| formula | space group | theory | result | lab value |
|---|---|---|---|---|
| melilite-type Ca2CoSi2O7 | - | r2SCAN+U | largest atomic moment 2.50 μB; magnetisation 0.00 T; lead of parallel spins over the best other order -3 meV per magnetic atom | ordered moment = 3.1 μB (for Co, give or take 0.2, at 2 K, by neutron diffraction, on a single crystal) |
| TlSrAsO4 | P212121, no. 19 | DFT-r2SCAN | electronic permittivity by r2SCAN 3.78 | - |
| K3Er4Cu5Te10 | Pmn21, no. 31 | r2SCAN+rVV10 | formation energy -1.09 eV per atom | - |
| Lu2CdO4 | Fd-3m | the study of doping limits (r2SCAN, against HSE06's band edges) | n-type doping limit below the conduction-band bottom 0.618 eV; p-type doping limit above the valence-band top 1.62 eV | - |